{"formula": "ZrPd2Al5", "sg": "I4/mmm", "case": "(100) surface, 6.1 Å film", "xc": "r²SCAN+D3(BJ)-ATM", "remark": "doubtful", "density of states within about 0.2 eV of the Fermi energy [states/eV per atom]": 0.457}
{"formula": "ζ-Ti4N3(11-20)", "case": "t_film = 7.4 Å", "xc": "MEAM (force field)", "γ_surf [J m-2]": 2.48}
{"formula": "strontium yttrium selenide (SrY4Se5)", "sg": "R-3m", "case": "Va_Y^{×} (site 1 of 2), 30 atoms per supercell, pure elements as reference", "xc": "HSE06 hybrid DFT", "remark": "doubtful: it includes the strain energy of another functional's geometry", "E_form [eV]": 0.62}
{"formula": "strontium scandium tantalum oxide (Sr3ScTa2O9)", "sg": "P-3m1", "case": "K_Sr (site 2 of 2), substitution level 1/6", "xc": "DFT (PBEsol)", "density of states within about 0.4 eV of the Fermi energy [states/eV per atom]": 0.144}
{"formula": "InSbTe3", "sg": "P2/m", "xc": "MACE-MPA-0 (machine-learned potential)", "remark": "doubtful: it includes the strain energy of another functional's geometry", "heat of formation [eV per atom]": -0.21}
{"formula": "MoTe2", "sg": "P63mc", "xc": "HISS", "calculated Eg [eV]": 1.34, "measured": "MoTe2 (2H hexagonal, P63/mmc): band gap = 0.83 eV"}
{"formula": "titanium molybdenum germanide (Ti2MoGe6)", "sg": "C222", "case": "(0 0 1) surface plane, t_film = 20.1 Å", "xc": "DFT-LDA", "vacuum work function [eV]": 4.09}
{"formula": "Nb2Rh intermetallic", "sg": "I4/mcm", "case": "(1 0 1) surface plane, t_film = 4.0 Å", "xc": "r²SCAN+SOC", "remark": "doubtful: it includes the strain energy of another functional's geometry", "γ_surf [J m-2]": 2.37}
{"formula": "Cs3 O2 S2 V1(1 0 0)", "sg": "Imm2", "case": "t_film = 9.8 Å", "xc": "HSE06 hybrid DFT", "calculated direct band gap [eV]": 2.994}
{"formula": "Hg5 Se3 Te2", "sg": "Imm2", "xc": "DFT (PBEsol)", "calculated Eg [eV]": 0.00}
{"formula": "lanthanum scandium rhodium silicide (LaScRhSi2)", "sg": "I-4m2", "case": "(1 0 0) surface plane, t_film = 6.2 Å", "xc": "DFT-LDA", "remark": "doubtful: it includes the strain energy of another functional's geometry", "γ_surf [J m-2]": 1.78}
{"formula": "Au4Al", "sg": "P213", "case": "(001) surface, 3.5 Å film", "xc": "HSE06 hybrid DFT", "calculated Eg [eV]": 0.00, "measured": "bulk Au4Al (P213): band gap = 0 eV (a metal, no gap)"}
{"formula": "magnesium cobalt chromium sulfide (MgCoCrS4)", "sg": "Imma", "case": "Cr_Co^{×}, 28 atoms per supercell, pure elements as reference", "xc": "HSE06 hybrid DFT", "remark": "doubtful: it includes the strain energy of another functional's geometry", "E_form [eV]": -1.43}
{"formula": "Cu4 Se3 Si2 Te3", "sg": "P1", "xc": "r2SCAN meta-GGA", "mh* (harmonic average over directions) [m_e]": 0.220, "mixing enthalpy with respect to Cc Cu2SiSe3 and Cc Cu2SiTe3 [meV atom⁻¹]": 17.37}
{"formula": "Br1 I1 Pb1(1 1 0)", "sg": "Pnma", "case": "t_film = 10.0 Å", "xc": "r²SCAN+rVV10", "remark": "doubtful: it includes the strain energy of another functional's geometry", "γ_surf [J m-2]": 0.33}
{"formula": "Hf2NiAl3 intermetallic", "sg": "P63/mmc", "case": "Al_Ni^{×}, 36-atom supercell", "xc": "AM05", "density of states within about 0.4 eV of the Fermi energy [states/eV per atom]": 0.769}
{"formula": "As1 Sc2 Se1", "sg": "R-3m", "xc": "HSE06 hybrid DFT", "mean atomic volume [A^3/atom]": 20.3}
{"formula": "CrCo2 intermetallic", "sg": "Cmcm", "case": "(0 0 1) surface plane, t_film = 5.9 Å", "xc": "PET-OMat-S (machine-learned potential)", "γ_surf [J m-2]": 2.74}
{"formula": "yttrium copper selenide (Y2CuSe)", "sg": "P21/m", "case": "Va_Y^{×} (7-fold site), 32-atom supercell", "xc": "HSE06 hybrid DFT", "density of states within about 0.4 eV of the Fermi energy [states/eV per atom]": 0.506}
{"formula": "HfTaW2Si2", "sg": "Fmm2", "case": "(110) surface, 8.7 Å film", "xc": "OFR2", "density of states within about 0.2 eV of the Fermi energy [states/eV per atom]": 0.786}
{"formula": "Au2 Ge2 Rh2 S3 Se5", "sg": "Cm", "xc": "r2SCAN meta-GGA", "mean atomic volume [A^3/atom]": 20.4}
{"formula": "palladium silicide (Pd3Si)", "sg": "I-4", "case": "Ag_Pd (14-fold site), doped with 4.17% silver", "xc": "HSE06 hybrid DFT", "density of states within about 0.4 eV of the Fermi energy [states/eV per atom]": 0.311}
{"formula": "C5 Ge2 Si7", "sg": "I-4m2", "case": "Bi_Si (site 4 of 4), doped with 7.14% bismuth", "xc": "r2SCAN meta-GGA", "unit-cell parameter a [angstrom]": 3.326, "c-axis lattice parameter [angstrom]": 33.97, "avg. dopant–NN distance (4 neighbors) [angstrom]": 2.324, "relative change in mean atomic volume [%]": 5.611}
{"formula": "Cu4 Hg2 S5 Si2 Te3", "sg": "Pm", "xc": "HSE06 hybrid DFT", "mean atomic volume [A^3/atom]": 22.6}